TlGa2 in I4/mmm by hybrid DFT (HSE06) (remark: doubtful: it relaxed to a cell whose proportions differ from the given one's by over 8%) => formation enthalpy 0.12 eV per atom
monoclinic HfO₂ in P2₁/c by rSCAN => calculated minimum direct band gap 4.687 eV [experiment: smallest direct gap 5.61 eV (monoclinic, powder, 300 K, diffuse reflectance)]
Be₄Mg₂SeTe₅ in Cm, at 1 GPa by DFT (PBEsol) (remark: doubtful) => direction-averaged hole mass mh (harmonic mean) 0.379 m₀
Li2MnCl4 in I-42m by DFT (r2SCAN) => effective mass of electrons 2.39 m₀